DFT results

CdCl2-type MnCl2, temperature: 300 by Boltzmann equation in r2SCAN+U+rVV10 (remark: without scattering by spins) → directionally averaged lattice thermal conductivity κ_lat at 300 K from r2SCAN+U with van der Waals corrections 4.1 W m⁻¹ K⁻¹, lattice thermal conductivity along the least conductive direction at 300 K (BTE, r2SCAN+U) 1.09 W m⁻¹ K⁻¹, r2SCAN+U Boltzmann-transport phonon thermal conductivity anisotropy factor (highest/lowest direction) at T = 300 K 5.17
layered CoLiO2, temperature: 300 by Boltzmann equation in r2SCAN+U+rVV10 → directionally averaged lattice thermal conductivity κ_lat at 300 K from r2SCAN+U with van der Waals corrections 34.3 W m⁻¹ K⁻¹, lattice thermal conductivity along the least conductive direction at 300 K (BTE, r2SCAN+U) 9.83 W m⁻¹ K⁻¹, r2SCAN+U Boltzmann-transport phonon thermal conductivity anisotropy factor (highest/lowest direction) at T = 300 K 4.73, mean fractional linewidth ⟨Γ/ω⟩ at T = 300 K from the r2SCAN+U phonon Boltzmann equation 1.30 %, wave-like tunneling fraction of the lattice thermal conductivity at 300 K from the Boltzmann transport equation with r2SCAN+U 1.00 % [experiment: thermal conductivity 4 W/(m K) (polycrystal, 280 K, steady-state)]